Simulation summary

Q: What does rev-vdW-DF2 give for ZnSnO2 in P4/nmm, no. 129 (at 16 gigapascals)?
A: The mass per unit volume is 6.880 g/cm3, the avg. NN distance rNN is 2.096 angstrom, the minimum first-shell distance around Sn is 2.213 angstrom, the largest Sn–ligand distance in the first coordination shell is 2.213 angstrom and the relative change in volume ΔV/V0 is -23.70 %.

Q: What does DFT (r2SCAN) give for t-ZrO2?
A: The mass per unit volume is 6.035 g/cm3, the avg. NN distance rNN is 2.074 angstrom, the cell parameter a is 3.601 angstrom, the cell parameter along the c axis is 5.228 angstrom and the smallest separation between any zirconium atom and another atom is 2.074 angstrom.
As measured, it has a density of 6.1 g/cm³ (tetragonal, theoretical density) and a = 5.11 Å (tetragonal, face-centred fluorite-type cell).

Q: What does DFT (r2SCAN) give for tetragonal BaTiO3 in P4mm (-1% uniaxial strain along [100])?
A: The mass per unit volume is 5.978 g/cm3, the avg. NN distance rNN is 2.080 angstrom, the largest O–ligand distance in the first coordination shell is 1.998 angstrom and the average transverse strain is 0.442 %.
In the lab, unstrained BaTiO3 (tetragonal, P4mm) shows a density of 6.02 g/cm³ (calculated from crystal structure).

Q: What does DFT (PBEsol) give for NaLaAu4O8 in I-4, no. 82?
A: The mass per unit volume is 9.550 g/cm3, the avg. NN distance rNN is 2.076 angstrom, the cell parameter a is 6.087 angstrom, the cell parameter along the c axis is 10.12 angstrom and the average nearest-neighbor distance at the 8-coordinate Na site is 2.583 angstrom.

Q: What does DFT (PBEsol) give for Rb2Hf2O5 in P4/mmm?
A: The mass per unit volume is 6.962 g/cm3, the avg. NN distance rNN is 2.211 angstrom, the cell parameter a is 4.021 angstrom, the cell parameter along the c axis is 8.966 angstrom and the average nearest-neighbor distance at the 5-coordinate Hf site is 2.037 angstrom.

Task: estimate the DFT (PBEsol) result for K2TaAsO6 in Fm-3m.
Answer: mass per unit volume 6.246 g/cm3, avg. NN distance rNN 2.047 angstrom, cell parameter a 7.705 angstrom and average nearest-neighbor distance at the 6-coordinate As site 1.862 angstrom

Q: What does DFT (PBE) give for ZrVC2 in R-3m?
A: The mass per unit volume is 6.308 g/cm3, the avg. NN distance rNN is 2.186 angstrom, the cell parameter a is 3.144 angstrom and the average nearest-neighbor distance at the 6-coordinate Zr site is 2.296 angstrom.

Q: What does DFT (PBE) give for CaTiO3 in P4mm, no. 99?
A: The mass per unit volume is 3.539 g/cm3, the avg. NN distance rNN is 1.962 angstrom, the cell parameter a is 3.769 angstrom, the cell parameter along the c axis is 4.490 angstrom and the average nearest-neighbor distance at the 12-coordinate Ca site is 2.811 angstrom.
As measured, CaTiO3 (perovskite, Pnma) has a density of 4.05 g/cm³ (synthetic).

Task: estimate the DFT (PBEsol) result for ReMoO6 in P4mm, no. 99.
Answer: mass per unit volume 5.814 g/cm3, cell parameter a 5.330 angstrom and cell parameter along the c axis 3.802 angstrom

Task: estimate the DFT (PBEsol) result for TiGe3O6 in P4/mmm, no. 123.
Answer: mass per unit volume 5.519 g/cm3, avg. NN distance rNN 2.026 angstrom, cell parameter a 3.808 angstrom, cell parameter along the c axis 7.506 angstrom and average first-shell bond length around the Ge site 2.519 angstrom

Task: estimate the DFT (PBEsol) result for TiIrSi4 in R-3m, no. 166.
Answer: mass per unit volume 6.282 g/cm3, avg. NN distance rNN 2.478 angstrom, cell parameter a 3.704 angstrom, cell parameter along the c axis 23.52 angstrom and average nearest-neighbor distance at the 8-coordinate Ir site 2.461 angstrom

Q: What does DFT (PBEsol) give for PdCo2Si6 in Immm?
A: The mass per unit volume is 5.384 g/cm3, the avg. NN distance rNN is 2.322 angstrom, the cell parameter a is 3.796 angstrom, the unit cell dimension b is 5.615 angstrom, the cell parameter along the c axis is 11.37 angstrom and the average nearest-neighbor distance at the 8-coordinate Pd site is 2.463 angstrom.

Q: What does DFT (PBE) give for SrPbO3 in P3m1?
A: The mass per unit volume is 7.377 g/cm3, the cell parameter a is 3.820 angstrom, the cell parameter along the c axis is 6.105 angstrom and the average nearest-neighbor distance at the 7-coordinate Pb site is 2.376 angstrom.
When SrPbO3 (orthorhombic distorted perovskite, Pnma) is measured, the density is 7.79 g/cm³.

Q: What does DFT (PBEsol) give for MnSe2 in Pa-3, no. 205?
A: The mass per unit volume is 7.249 g/cm3, the avg. NN distance rNN is 2.400 angstrom, the cell parameter a is 5.800 angstrom and the average nearest-neighbor distance at the 4-coordinate Se site is 2.441 angstrom.

Task: estimate the DFT (PBE) result for half-Heusler ScNiSb.
Answer: mass per unit volume 6.533 g/cm3, avg. NN distance rNN 2.650 angstrom, cell parameter a 6.120 angstrom and average nearest-neighbor distance at the 8-coordinate Ni site 2.650 angstrom
In experiments on it, a = 6.076 Å (half-Heusler, MgAgAs type, 300 K, powder X-ray diffraction).

Task: estimate the DFT (r2SCAN) result for In3Al3N4Sb2 in P3m1, no. 156.
Answer: mass per unit volume 5.514 g/cm3, avg. NN distance rNN 2.228 angstrom, cell parameter a 3.423 angstrom, cell parameter along the c axis 21.52 angstrom and average nearest-neighbor distance at the 4-coordinate Sb site 2.991 angstrom

Q: What does DFT (PBEsol) give for BaSrNiO3 in Imm2, no. 44?
A: The mass per unit volume is 6.036 g/cm3, the avg. NN distance rNN is 2.128 angstrom, the cell parameter a is 3.752 angstrom, the unit cell dimension b is 3.837 angstrom, the cell parameter along the c axis is 12.67 angstrom and the average nearest-neighbor distance at the 4-coordinate Ni site is 1.914 angstrom.

Q: What does DFT (PBEsol) give for Ag5CdGe2 in Pmm2, no. 25?
A: The mass per unit volume is 9.568 g/cm3, the avg. NN distance rNN is 2.838 angstrom, the cell parameter a is 4.638 angstrom, the unit cell dimension b is 5.858 angstrom, the cell parameter along the c axis is 5.091 angstrom and the average nearest-neighbor distance at the 12-coordinate Ge site is 2.903 angstrom.

Task: estimate the DFT (PBE) result for Ga3AlNAs3 in Cm, no. 8.
Answer: mass per unit volume 4.890 g/cm3, avg. NN distance rNN 2.215 angstrom, cell parameter a 12.69 angstrom, unit cell dimension b 3.878 angstrom, cell parameter along the c axis 6.676 angstrom and β angle of the conventional unit cell 100.8 degrees

Task: estimate the DFT (PBE) result for ordered Mg0.5Zn0.5O in R-3m, no. 166.
Answer: mass per unit volume 5.118 g/cm3, avg. NN distance rNN 2.135 angstrom, cell parameter a 3.040 angstrom, cell parameter along the c axis 14.80 angstrom and smallest separation between any zinc atom and another atom 2.167 angstrom

Q: What does PBE+D3(BJ) give for BiTeF in P63mc, no. 186?
A: The mass per unit volume is 7.373 g/cm3, the avg. NN distance rNN is 2.705 angstrom, the cell parameter a is 4.153 angstrom, the cell parameter along the c axis is 10.72 angstrom and the average nearest-neighbor distance at the 3-coordinate F site is 2.557 angstrom.

Q: What does DFT (PBEsol) give for rock-salt CoH?
A: The mass per unit volume is 8.197 g/cm3, the avg. NN distance rNN is 1.824 angstrom, the cell parameter a is 3.649 angstrom and the average nearest-neighbor distance at the 6-coordinate Co site is 1.824 angstrom.
In experiments on CoH (Fm-3m), a = 3.712 Å (powder, 95 K, neutron diffraction).

Task: estimate the DFT (PBE) result for HfWO4 in I-4m2, no. 119.
Answer: mass per unit volume 9.237 g/cm3, avg. NN distance rNN 2.027 angstrom, cell parameter a 4.033 angstrom, cell parameter along the c axis 9.425 angstrom and average nearest-neighbor distance at the 6-coordinate W site 2.042 angstrom

Task: estimate the DFT (PBEsol) result for GaBNSb in P3m1.
Answer: mass per unit volume 5.987 g/cm3, avg. NN distance rNN 1.856 angstrom, cell parameter a 3.447 angstrom, cell parameter along the c axis 5.832 angstrom and average nearest-neighbor distance at the 3-coordinate Sb site 2.234 angstrom

Q: What does rev-vdW-DF2 give for PbMgS2 in P-6m2, no. 187?
A: The mass per unit volume is 4.127 g/cm3, the avg. NN distance rNN is 2.547 angstrom, the cell parameter a is 4.081 angstrom, the cell parameter along the c axis is 16.49 angstrom and the average nearest-neighbor distance at the 3-coordinate Mg site is 2.372 angstrom.

Task: estimate the DFT (PBEsol) result for rorisite (CaFCl) in P4/nmm.
Answer: mass per unit volume 3.144 g/cm3, avg. NN distance rNN 2.531 angstrom, cell parameter a 3.845 angstrom, cell parameter along the c axis 6.756 angstrom and average nearest-neighbor distance at the 4-coordinate Ca site 2.333 angstrom
Measurements on it find a = 3.89, c = 6.81 Å (X-ray diffraction).

Q: What does DFT (PBEsol) give for Au8S in Immm (started as Imm2)?
A: The mass per unit volume is 15.82 g/cm3, the avg. NN distance rNN is 2.510 angstrom, the cell parameter a is 5.799 angstrom, the unit cell dimension b is 7.316 angstrom, the cell parameter along the c axis is 7.953 angstrom and the smallest separation between any gold atom and another atom is 2.352 angstrom.

Task: estimate the DFT (PBE) result for Mn3Ni3GeP2 in P-6, no. 174.
Answer: mass per unit volume 7.340 g/cm3, avg. NN distance rNN 2.298 angstrom, cell parameter a 5.975 angstrom, cell parameter along the c axis 3.479 angstrom and average nearest-neighbor distance at the 3-coordinate Ge site 2.319 angstrom

Task: estimate the DFT (PBEsol) result for cubic perovskite BaNbO3 (under biaxial strain of -3% in the (001) plane).
Answer: mass per unit volume 7.100 g/cm3, avg. NN distance rNN 2.162 angstrom, minimum first-shell distance around Nb 1.978 angstrom, largest Nb–ligand distance in the first coordination shell 2.078 angstrom and (001) out-of-plane strain 1.897 %

Task: estimate the DFT (PBEsol) result for MoRu in P-6m2, no. 187.
Answer: mass per unit volume 11.45 g/cm3, avg. NN distance rNN 2.709 angstrom, cell parameter a 2.739 angstrom, cell parameter along the c axis 4.399 angstrom and smallest separation between any ruthenium atom and another atom 2.709 angstrom

Q: What does DFT (PBE) give for WCoSi in Amm2, no. 38?
A: The mass per unit volume is 12.12 g/cm3, the avg. NN distance rNN is 2.424 angstrom, the cell parameter a is 7.567 angstrom, the unit cell dimension b is 4.843 angstrom, the cell parameter along the c axis is 8.097 angstrom and the average first-shell bond length around the Co site is 2.467 angstrom.

Q: What does DFT (r2SCAN) give for PbSi7C8 in P3m1, no. 156?
A: The mass per unit volume is 4.632 g/cm3, the avg. NN distance rNN is 1.898 angstrom, the cell parameter a is 3.150 angstrom, the cell parameter along the c axis is 20.85 angstrom and the average nearest-neighbor distance at the 4-coordinate Pb site is 2.163 angstrom.